DFT results

compound & space group & case & experimental value & theory & remark & result \\
\hline
Ni3Cu & C2/m & - & - & GGA-PBEsol & - & cell length a 4.262 Å; b-axis lattice constant 2.459 Å; cell parameter along the c axis 8.191 Å; volumetric mass density 9.411 g/cm^3; average nearest-neighbour interatomic distance 2.444 Å; mean bond length at the Ni site for 12-fold coordination 2.459 Å \\
beta-Sn$_3$N$_4$ & #176 & - & - & MACE-MPA-0 (machine-learned potential) & - & frequency of the lowest Γ-point optical mode (negative values denote imaginary frequencies) -47.59 1/cm \\
orthorhombic AlNbO$_4$ & #65 & - & - & mBJ & - & hole conductivity effective mass (directional harmonic mean) 1.942 m_0 \\
Si & - & - & volume 20.02 Å³/atom (300 K, diffraction) & GGA-PBE & - & V/N 20.5 A^3/atom \\
monoclinic TiO$_2$ & #5 & - & TiO2 (anatase, I41/amd): band gap 3.14 eV (powder, single-beam photoacoustic spectroscopy) & HSE & - & calculated largest gap near E$_F$ 5.140 eV; calculated gap between the highest occupied and lowest unoccupied levels 5.140 eV \\
trigonal MgHgSeTe & #156 & neutral O interstitial defect, 36-atom supercell & - & r2SCANh & - & calculated largest gap near E$_F$ 0.773 eV; calculated gap between the highest occupied and lowest unoccupied levels 0.773 eV; largest on-site spin moment 0.001 μB \\
monoclinic ordered Cd$_{0.5}$Mg$_{0.5}$Cl$_2$ & #12 & free-standing 2D crystal, thickness of 3 layers & - & PET-OMAD-S+D3(BJ) (machine-learned potential) & - & cleavage energy E$_{cl}$ 0.29 J m⁻² \\
monoclinic ordered PdGe$_{0.5}$Si$_{0.5}$ & #11 & (010) facet, 5.2-Å-thick slab & - & GGA-PBE & doubtful: it includes the strain energy of another functional's geometry & surface energy 1.26 J m⁻² \\
monoclinic NiPtAs$_4$ & #14 & substitutional P impurity at the As site (next to 1 As, 2 Ni and 1 Pt), substituted fraction x = 1/16 & - & GGA-PBEsol & - & cell length a 5.831 Å; b-axis lattice constant 5.836 Å; cell parameter along the c axis 5.842 Å; average of the 4 shortest interatomic distances from the doping site 2.367 Å; relative change in volume per atom -0.815 % \\
cubic OsSe$_2$ & #205 & - & - & PW91 & doubtful & density of electronic states g(E) within roughly 0.4 eV on either side of the Fermi level 0.082 states/eV per atom \\
monoclinic Ir$_2$PdNiSiGe$_3$ & #6 & - & - & MACE-MPA-0 (machine-learned potential) & - & V/N 15.1 A^3/atom \\
ReAg2Cl6 & R-3 & sheet, 1 layer & - & HSE06@PBE & - & calculated bandgap 2.49 eV \\
CoTiO3 & R-3 & - & - & WC & - & magnetization M 0.60 μB/atom \\
trigonal ordered GaSe$_{0.75}$S$_{0.25}$ & #156 & neutral antisite Ga on the Se sublattice (site 1 of 3), 32-atom supercell & - & LAK & doubtful: the moment doesn't fit the electron count, so bands are partly filled on this k-mesh & total magnetic moment per cell 0.778 μB; largest on-site spin moment 0.170 μB \\
monoclinic Mo$_3$S$_4$Se$_2$ & #8 & free-standing 2D crystal, thickness of 2 layers & - & HSE06@PBE & - & calculated minimum direct energy gap 1.872 eV \\
tetragonal Co$_2$NiSi$_6$ & #139 & (100) facet, 3.8-Å-thick slab & - & GGA-PBEsol & - & density of electronic states g(E) within roughly 0.2 eV on either side of the Fermi level 0.495 states/eV per atom \\
trigonal MoSeTe & #164 & free-standing 2D crystal, 1 monolayer & - & LDA & - & cleavage energy E$_{cl}$ 0.23 J m⁻² \\
W2HfSnS8 & Pmm2 & - & - & PBE+D3(BJ) & doubtful: the cell and its end members may not have kept one structure & excess enthalpy over a mechanical mixture of Pmma WSnS$_4$ and Pmma WHfS$_4$ 13.68 meV/atom \\
tetragonal BaAl$_4$ & #139 & neutral Al vacancy (5-fold site), in the aluminum-rich limit, using a cell of 45 atoms & - & PET-OMAD-S (machine-learned potential) & - & defect formation enthalpy ΔH$_f$ 1.09 eV \\
tetragonal NiAg$_3$ & #123 & (110) facet, 8.0-Å-thick slab & - & SevenNet-l3i5 (machine-learned potential) & - & surface energy 0.91 J m⁻² \\
CsK3Ag4O4 & Imm2 & - & - & GGA-PBEsol & - & m$_e$* 0.54 m_0 \\
vacancy-ordered double perovskite Cs$_2$MoCl$_6$ & - & (111) facet, 18.4-Å-thick slab & - & GGA-PBE & - & average nearest-neighbour interatomic distance 2.691 Å; distance between the top and bottom atomic planes of the slab 15.03 Å; shortest nearest-neighbor distance 2.392 Å \\
tetragonal Zr$_3$WO$_8$ & #115 & - & - & GGA-PBEsol & - & volumetric mass density 7.611 g/cm^3; average nearest-neighbour interatomic distance 2.089 Å; cell length a 3.566 Å; mean bond length at the Zr site for 8-fold coordination 2.202 Å \\
Ge2Si & P3m1 & neutral Si vacancy (site 1 of 2), 24-atom cell & - & r²SCAN & - & calculated gap between the highest occupied and lowest unoccupied levels 0.000 eV \\
trigonal ZrTa$_2$C$_3$ & #164 & (10$\bar{1}$0) facet, 11.0-Å-thick slab & - & optB88-vdW & - & calculated bandgap 0.00 eV \\
tetragonal KNaCu$_2$Mo$_2$N$_4$ & #111 & - & - & r2SCAN+rVV10 & doubtful: it includes the strain energy of another functional's geometry & excess enthalpy over a mechanical mixture of P$\bar{4}$m2 KCuMoN$_2$ and P$\bar{4}$m2 NaCuMoN$_2$ 17.18 meV/atom \\
tetragonal Ti$_3$CrN$_4$ & #123 & - & - & WC & - & density of electronic states g(E) within roughly 0.4 eV on either side of the Fermi level 0.440 states/eV per atom; spin polarization near the Fermi level 10.79 %; largest on-site spin moment 2.090 μB \\
rhombohedral HfTaC$_2$ & #166 & (11$\bar{2}$0) facet, 8.0-Å-thick slab & - & r²SCAN & - & surface energy 3.64 J m⁻² \\
orthorhombic ordered Hf$_{0.5}$Ti$_{0.5}$C & #59 & (010) facet, 9.1-Å-thick slab & - & GGA-PBE & - & average nearest-neighbour interatomic distance 2.189 Å; distance between the top and bottom atomic planes of the slab 6.848 Å; shortest nearest-neighbor distance 2.113 Å \\
trigonal Hg$_3$S$_2$Te & #156 & (11$\bar{2}$0) facet, 8.8-Å-thick slab & - & GGA-PBE & - & calculated minimum direct energy gap 0.740 eV \\
cubic ordered BeTe$_{0.75}$Se$_{0.25}$ & #215 & - & - & PBEsol+D3 & - & hole conductivity effective mass (directional harmonic mean) 0.280 m_0 \\
SnGe & F-43m & (110) surface, 10.8 Å film, hydrogen-capped & - & PBE+D3(BJ) & - & valence band maximum below the vacuum level 4.41 eV \\